Computed values

Calculations on MnPt2Co3 (#12) (under uniaxial strain of +1.5% in the [010] direction, other dimensions fixed) with HISS yield a calculated band gap of 0.0 eV. Calculations on SmB5C (#99) (under biaxial strain of -0.5% in the (001) plane) with PBEsol yield a net magnetic moment of 0.8 μB per atom. Calculations on Cs5AuO2Se (#123) (constrained to the Cs5AuO2Te lattice) with HSE06 yield a reflectance at 589 nm of 9.794 %, a refractive index at 589 nm of 1.911, an extinction coefficient at 589 nm of 0.000, a refractive index at 193 nm of 1.613 and an extinction coefficient at 193 nm of 0.494. Calculations on Ba3OS2 (#164) (P-3m1 site ordering, fraction of unlike pairs = 17%) with r²SCAN yield a volume of 29 Å³ per atom. Calculations on palladium monotelluride (#225) (under biaxial strain of +1% in the (001) plane) with PET-OMat-S (machine-learned potential) yield a volume of 22 Å³ per atom. Experimentally, unstrained PdTe (P63/mmc) has a volume of 21.17 Å³/atom (diffraction). With PBEsol, we obtain for Si3Ge5 (#160) (under biaxial strain of -1.5% in the (0001) plane) a calculated smallest direct gap of 0.682 eV. Calculations on Ce2GaAl4Si (Amm2) with MS0 yield a volume of 19 Å³ per atom. With HSE06, we obtain for CsRbCa2As2 (P4mm) a density of 3.409 g/cm³, a mean distance to the nearest neighbour of 3.199 Å, a lattice constant a of 5.178 Å, a lattice constant c of 8.144 Å and a mean distance from the As site to its 4 nearest neighbours of 2.978 Å. Calculations on CdF2 (Pnma) (+3% biaxial strain in the (010) plane) with GLLB-SC yield a calculated smallest direct gap of 5.879 eV. Measurements on unstrained CdF2 (Fm-3m) find a smallest direct gap of 8.4 eV. With r²SCAN, we obtain for Mn3FePd4 (#10) (under biaxial strain of -0.5% in the (001) plane) a net magnetic moment of 2.1 μB per atom. With PBEsol, we obtain for LaLuAl2O6 (#164) a calculated band gap of 3.2 eV. With rVV10, we obtain for C7H6Cl4N2O2 (#9) (under 2 GPa) a volume of 12 Å³ per atom. Experimentally, C7H6Cl4N2O2 (Cc) at ambient pressure has a volume of 13.28 Å³/atom (295 K, diffraction). With r²SCAN, we obtain for TaWTi3C5 (R3m) a density of states within about 0.2 eV of the Fermi level of 0.293 states/eV per atom. Calculations on C6H12N2O4 (#2) (under 2 GPa) with rVV10 yield a calculated band gap of 2.9 eV. With optB88-vdW, we obtain for K2CdSnI6 (#146) a calculated smallest direct gap of 1.646 eV. With LDA, we obtain for MnAl2Ge (#63) (AFM, alternating (001) planes) a density of states within about 0.4 eV of the Fermi level of 0.582 states/eV per atom, a largest spin moment on one atom of 0.000 μB and an energy relative to the ferromagnetic start of -1.54 meV per Mn atom. With PBEsol, we obtain for Ba2SrMgS4 (#10) a volume of 27 Å³ per atom. With HSE06, we obtain for SnSb2Te4 (#166) ([1-100] axis strained uniaxially by +1.5%) a calculated smallest direct gap of 0.452 eV. Calculations on SrAsP2 (#2) (constrained to the BaAsP2 lattice) with evGW0@PBEsol yield a calculated band gap of 1.2 eV. Calculations on Ti4FeAu3 (P4/mmm) (-1.5% biaxial strain in the (110) plane) with EAM (force field) yield an energy relative to the unstrained cell of 2.465 meV/atom and a mean in-plane stress, positive in tension of -1.611 GPa. With LDA, we obtain for La2Cu2O5 (#55) (under biaxial strain of +1.2% in the (001) plane) a density of states within about 0.4 eV of the Fermi level of 0.247 states/eV per atom. With SevenNet-l3i5 (machine-learned potential), we obtain for PbIr2S6 (P-31m) a bulk modulus of 54 GPa. Calculations on Mg4La4CdHg3In4 (#215) with GAM yield a volume of 28 Å³ per atom. Calculations on C8H5NiS5 (P21) with r2SCAN+D3(BJ) yield a lowest optical phonon at the zone centre (negative if imaginary) of 23.09 cm⁻¹.